Computed values

1. hcp tantalum metal: GGA-PBE volume per atom 18.7 Å³/atom [measured: Ta (P-421m): volume 18.34 Å³/atom (diffraction)]
2. tungsten disulphide (WS2) [P63/mmc], under biaxial strain of +1.5% in the (0001) plane: PBE+D3(BJ) lowest zone-centre optic mode frequency (negative when imaginary) 29.30 cm⁻¹, direction-averaged optical dielectric constant 11.79 [measured: unstrained WS2 (3R, R3m): electronic permittivity 19 (in the basal plane, 298 K, derived from reflectance at 0.83 um)]
3. TlPb [R-3m]: GGA-PBE elastic stiffness constant C13 24.86 GPa, elastic stiffness constant C33 51.52 GPa, elastic stiffness constant C44 6.89 GPa, Voigt-Reuss-Hill Poisson ratio ν_VRH 0.385, longitudinal sound speed in the polycrystalline material 2.037 km s⁻¹, transverse acoustic velocity v_T in polycrystalline form 0.881 km s⁻¹
4. Ag2VO2F [P-1]: PBE+U volume per atom 14.0 Å³/atom
5. Ba3Ti2ZrO9 [Cmmm], -2.4% biaxial strain in the (001) plane: GGA-PBE m_e* 0.65 m0
6. Sr2SbNbO6 [Pmm2]: PW91 (remark: doubtful) m_e* 2.00 m0
7. AgIn [P-6m2]: DFT-LDA volume per atom 19.1 Å³/atom
8. Ru3Co2Ni [P-3m1], keeping the Fe3Co2Ni lattice: r2SCAN meta-GGA DOS near E_F (about ±0.2 eV) 0.836 states/eV per atom, spin polarization near E_F 13.05 %, largest single-site spin moment (m_max) 1.899 Bohr magnetons
9. Zr3CN [R3c]: PET-OMat-S (machine-learned potential) formation energy from the elements -1.10 eV per atom
10. Pb4TeSe3 [Pm-3m]: GFN1-xTB (tight binding) lowest zone-centre optic mode frequency (negative when imaginary) -60.97 cm⁻¹
11. Cu4Cd4AsP3 [P-43m]: r2SCAN meta-GGA volume per atom 18.3 Å³/atom
12. rutile-type zirconium oxide: PET-OMat-S (machine-learned potential) (remark: without LO-TO splitting) highest optical phonon frequency at Γ 745 cm⁻¹ [measured: ZrO2 (monoclinic, P21/c): highest zone-centre phonon 757 cm⁻¹ (highest Raman-active mode, Raman spectroscopy)]